Calculated properties

- tetragonal Sr₂ZrRuO₆ (strontium zirconium ruthenium oxide) (I4/m, no. 87), at p = 4.5 GPa: SevenNet-0 (machine-learned potential) V/N 13.1 Å3/atom
- orthorhombic Cu₂ZnSnSe₄ (copper zinc tin selenide) (Fmm2, no. 42): DFT (PBE) V/N 24.0 Å3/atom; vs experiment: Cu2ZnSnSe4 (I-42m): volume = 22.93 Å³/atom (diffraction)
- hexagonal Ta₅NbC₆ (tantalum niobium carbide) (P-6, no. 174): SevenNet-0 (machine-learned potential) formation enthalpy -0.20 eV atom⁻¹
- LaScTa2O8 (Cm), +0.75% biaxial strain in the (001) plane: MACE-MPA-0+D3(BJ) (machine-learned potential) energy difference ΔE with respect to the unstrained lattice 1.129 meV per atom, average in-plane normal stress (+ tensile, − compressive) 1.775 GPa
- tetragonal ordered HfGe₀.₅Si₀.₅O₄ (I-4, no. 82), (100) plane strained biaxially by -2%: DFT (PBE) V/N 10.0 Å3/atom
- tetragonal Mn₃CuAs₂ (manganese copper arsenide) (P4mm, no. 99): DFT (PBEsol) V/N 13.3 Å3/atom
- cubic scandium mononitride, same cell size and shape as HfN: DFT (PBE) D(E) averaged from about 0.2 eV below to about 0.2 eV above E_F 0.020 states/eV per atom
- tetragonal Zr₂CN (P4/mmm, no. 123): DFT (PBEsol) ρ_calc 7.049 g/cm³, mean NN distance 2.307 Å, a-axis lattice constant 3.262 Å, c-axis length 4.615 Å, average nearest-neighbor distance at the 6-coordinate Zr site 2.307 Å
- NiAs-type chromium monoselenide (P6₃/mmc, no. 194): WC (remark: not the ground state) D(E) averaged from about 0.2 eV below to about 0.2 eV above E_F 0.594 states/eV per atom, spin polarisation near the Fermi level 36.55 %, maximum atom-resolved spin moment 3.453 Bohr magnetons; vs experiment: ordered moment = 2.9 μB (powder, for Cr, in the basal plane, neutron diffraction)
- CaZnAsI (Pmm2): PBE+SOC V/N 36.0 Å3/atom
- cubic Sr₂NbSnO₆ (strontium niobium tin oxide) (Fm-3m, no. 225): r2SCAN meta-GGA D(E) averaged from about 0.2 eV below to about 0.2 eV above E_F 0.697 states/eV per atom
- trigonal PbZnNCl (P3m1, no. 156), (0001) plane strained biaxially by +3%: rev-vdW-DF2 a-axis lattice constant 3.694 Å, c-axis length 8.049 Å, ρ_calc 5.622 g/cm³, mean NN distance 2.143 Å, smallest first-neighbour distance of chlorine 2.476 Å, maximum first-shell Cl–neighbour separation r_max 2.476 Å
- rhombohedral ordered AlTe₀.₅Se₀.₅ (R3m, no. 160): PBE+D3(BJ) (remark: doubtful) electron effective mass 0.39 m_e
- tetragonal Nb₂MnFe intermetallic (P4/mmm, no. 123): DFT (PBEsol) D(E) averaged from about 0.2 eV below to about 0.2 eV above E_F 0.785 states/eV per atom, mean Fermi speed 3.343 10⁵ m/s, spin polarisation near the Fermi level 48.13 %, maximum atom-resolved spin moment 0.997 Bohr magnetons
- NiTiO3 (R3c): revPBE net magnetic moment μ 0.00 μB per atom; vs experiment: NiTiO3 (R-3): saturation moment per atom = 0.446 μB (in a saturating field, 1.5 K, pulsed-field magnetisation)
- monoclinic NaP₂SbSe₆ (C2, no. 5): r2SCAN+D3(BJ) ρ_calc 4.265 g/cm³, mean NN distance 2.332 Å, a-axis lattice constant 6.661 Å, b-axis lattice constant 11.65 Å, c-axis length 7.157 Å, conventional-cell β 107.4 deg
- rhombohedral Ta₄Nb₃C₇ (tantalum niobium carbide) (R-3m, no. 166): DFT (PBEsol) formation enthalpy -0.67 eV atom⁻¹
- tetragonal MoSiC₂ (P-4m2, no. 115), (001) plane strained biaxially by +2%: DFT (PBEsol) theoretical band gap E_g 0.00 eV
- orthorhombic ordered Sn₀.₂₅Ge₀.₂₅Si₀.₅O₂ (Imm2, no. 44), at p = 15 GPa: rigid-ion Morse (force field) V/N 9.1 Å3/atom
- tetragonal Na₃Ag₃O₂I₂ (P-4m2, no. 115): MACE-MPA-0 (machine-learned potential) B_0 42 GPa
- GaBNSb (R3m): DFT-LDA formation enthalpy -0.08 eV atom⁻¹
- 1T-hafnium(IV) selenide, (0001) plane strained biaxially by -0.5%: HSE06@PBE theoretical band gap E_g 0.99 eV; vs experiment: unstrained HfSe2 (P-3m1): band gap = 1.13 eV
- tetragonal Al₂CoCu intermetallic (P4/mmm, no. 123): r2SCAN meta-GGA V/N 12.0 Å3/atom
- tetragonal HfZr₂TaN₄ (hafnium zirconium tantalum nitride) (P4mm, no. 99): MACE-MPA-0 (machine-learned potential) B_0 280 GPa
- rhombohedral InAlNSb (R3m, no. 160): SevenNet-0 (machine-learned potential) V/N 22.0 Å3/atom
- Ta2Ru2Ni3Si8 (R3m), +0.5% biaxial strain in the (0001) plane: MACE-MPA-0 (machine-learned potential) V/N 15.0 Å3/atom
- monoclinic CoNiAu₂Sn₄ intermetallic (P2/m, no. 10), (100) plane strained biaxially by +3%: DFT-LDA D(E) averaged from about 0.2 eV below to about 0.2 eV above E_F 0.536 states/eV per atom
- Fe2Co3Ag3 (P4mm), +1.5% uniaxial strain along [001], other dimensions held: DFT (PBE) net magnetic moment μ 1.29 μB per atom
- ZnBi2SnO6 (R3): DFT (PBEsol) a-axis lattice constant 5.712 Å, c-axis length 14.21 Å, ρ_calc 8.662 g/cm³, mean NN distance 2.093 Å
- SnGe (P63/mmc): GFN1-xTB (tight binding) (remark: doubtful: it relaxed to a cell whose proportions differ from the given one's by over 8%) E − E(I-4m2) -14.38 meV per atom
- monoclinic WPtS₄ (tungsten platinum sulfide) (P2/m, no. 10), at p = 1.5 GPa: r2SCAN+rVV10 V/N 18.5 Å3/atom
- tetragonal Cu (copper) (I4/mmm, no. 139): r2SCAN meta-GGA D(E) averaged from about 0.2 eV below to about 0.2 eV above E_F 0.290 states/eV per atom, mean Fermi speed 11.42 10⁵ m/s